Formula; Symmetry; System; Functional; Remark; Ionization energy [eV]; measured
As5 Ga3 In2(010) surface; Cm; film thickness 8.2 Å; HSE06; -; 5.36; -
Cd1 Hg1 Te3 Zn1(010) surface; Imm2; film thickness 4.5 Å; r2SCAN; -; 5.40; -
Al4 Ga1 P5(100) surface; I-4m2; film thickness 7.8 Å; BLYP+D3; -; 5.31; -
antimonselite (Sb2Se3); -; 2D sheet, 1 ML; HSE06@PBE; -; 5.49; Sb2Se3 (orthorhombic, Pbnm setting, Pnma): ionisation energy 5.13 eV ((100) face, XPS valence band edge and secondary electron cut-off)
wurtzite AlN; P63mc; (10-10) surface, 10.8 Å film; r2SCAN; -; 5.82; AlN (P63mc): ionisation energy 9.5 eV (air-exposed epitaxial film, unchanged after sputter and anneal, synchrotron ARUPS)
cubic SbNa3; Fm-3m; (110) surface, 8.0 Å film; r2SCAN; -; 3.63; SbNa3 (P63/mmc): ionisation energy 3.1 eV (film, effective photoemission threshold of photocathode)
O2 Pb1 Sn1; P4/nmm; 2D sheet, 4-layer stack; LDA; -; 3.75; -
Mo1 S4 W1; -; 2D sheet; HSEsol; doubtful: the step to a band edge, which was taken from another method's bands, may not hold here; 6.12; -
Al1 As5 Ga4(11-20) surface; Cm; film thickness 8.1 Å; HSE06@PBE; -; 5.40; -
wurtzite ZnSe(10-10) surface; P63mc; film thickness 10.5 Å; PBEsol; -; 5.72; ZnSe (F-43m): ionisation energy 6.82 eV (vacuum-cleaved surface)
2H epsilon-GaSe; -; 2D sheet, 3-layer stack; PBE+D3(BJ); -; 5.31; GaSe (P-6m2): ionisation energy 5.4 eV (ultraviolet photoemission in ultrahigh vacuum)
MgCdZn2S4; R3m; (11-20) surface, 9.8 Å film; HSE06; -; 6.71; -
In2SSe2; -; sheet; PBEsol; doubtful; 6.22; -
Ga1 In1 S3(010) surface; Cm; film thickness 3.8 Å; PBE+D3(BJ); -; 5.94; -
chalcopyrite MgGeAs2(110) surface; -; film thickness 8.4 Å; PBEsol; -; 5.20; -
Al1 O4 Ta1; -; (001) thin film, thickness ~10 Å, Se replacing the outermost O atoms; PBEsol; -; 6.05; -